First-principles data

| Crystal | Symmetry | System | Method | Remark | IP [eV] | observed |
|---|---|---|---|---|---|---|
| rhombohedral YAlO₃ | R-3c, no. 167 | (11-20) surface plane, d_slab = 5.3 Å | RPBE | - | 6.01 | - |
| 3R-MoS₂ | - | isolated sheet, 3L | rSCAN | doubtful | 5.64 | MoS2 (2H monolayer, P63/mmc): ionisation energy 6.02 eV (monolayer, UPS) |